* CdZnSnO4 (space group Pmc21), at 8 GPa: PW91 atomic volume 11.7 Å³/atom
* Pb5C3Ge2 (space group P3m1), at 1.5 GPa: DFT-PBEsol atomic volume 22.0 Å³/atom
* ordered GaTe0.25Se0.5S0.25 (space group P3m1): PET-MAD-S 1.6+D3(BJ) (machine-learned potential) atomic volume 24.9 Å³/atom
* Ba2ZrSnO6 (barium zirconium tin oxide) (space group P4/mmm): rSCAN atomic volume 14.4 Å³/atom
* HfTaN2 (space group R3m): DFT-PBE atomic volume 14.1 Å³/atom
* Pb2FeNbO6 (lead iron niobium oxide) (space group Fm-3m), spins alternating (001) planes: DFT-PBEsol atomic volume 11.8 Å³/atom
* Ni2SiO4 (space group Fd-3m), +2.4% biaxial strain in the (111) plane: MACE-MPA-0 (machine-learned potential) atomic volume 9.9 Å³/atom; vs experiment: unstrained Ni2SiO4 (Fd-3m): volume = 9.30 Å³/atom (296 K, diffraction)
* β′-ZnCu: PET-OMat-S (machine-learned potential) atomic volume 13.0 Å³/atom; vs experiment: volume = 12.77 Å³/atom (diffraction)
* ZrW3TiC5 (zirconium tungsten titanium carbide) (space group R3m): SevenNet-l3i5 (machine-learned potential) atomic volume 11.0 Å³/atom
* BaSrZrTiO6 (space group F-43m): MACE-MPA-0 (machine-learned potential) atomic volume 13.8 Å³/atom
* PbGe5 (space group P21), -1% biaxial strain in the (001) plane: DFT-PBEsol atomic volume 22.3 Å³/atom
* ordered Cs0.5Rb0.5BiF4 (space group P2/m), -1% biaxial strain in the (010) plane: CHGNet 0.3.0 (machine-learned potential) atomic volume 19.3 Å³/atom
* ordered Sn0.25Si0.75O2 (space group P2/m), Pm order: SevenNet-0+D3(BJ) (machine-learned potential) atomic volume 9.0 Å³/atom
* anti-PbCl2-type dirubidium sulfide: DFT-PBEsol atomic volume 34.1 Å³/atom; vs experiment: Rb2S (Fm-3m): volume = 37.31 Å³/atom (diffraction)
* W3MoS6Se2 (space group Imm2), -1% biaxial strain in the (010) plane: DFT (LDA) atomic volume 17.4 Å³/atom
* intermetallic V4Co3Ni5Sn4 (space group P-43m): DFT-PBE atomic volume 13.7 Å³/atom
* Sr2Cu3O5 (strontium copper oxide) (space group Immm), -3% biaxial strain in the (100) plane: DFT-PBEsol atomic volume 11.9 Å³/atom
* TaWO4 (tantalum tungsten oxide) (space group I-4m2): rev-vdW-DF2 atomic volume 11.4 Å³/atom
* ScTlSe2 (space group R-3m): PET-OMat-S (machine-learned potential) atomic volume 26.6 Å³/atom
* silicon(IV) oxide (space group Imma), +1.6% biaxial strain in the (100) plane: DFT-r2SCAN atomic volume 18.9 Å³/atom; vs experiment: unstrained SiO2 (P3121): volume = 12.56 Å³/atom (diffraction)
* intermetallic YCoGa5 (space group P4/mmm), at 1.5 GPa: PET-MAD-S 1.6 (machine-learned potential) atomic volume 16.6 Å³/atom
* SiGe (space group I-4m2): PET-MAD-S 1.6 (machine-learned potential) atomic volume 16.9 Å³/atom
* CdSn4S2Te3 (space group I4mm): DFT-PBEsol atomic volume 27.7 Å³/atom
* In7P6As (space group R3m): GFN1-xTB (tight binding) atomic volume 26.8 Å³/atom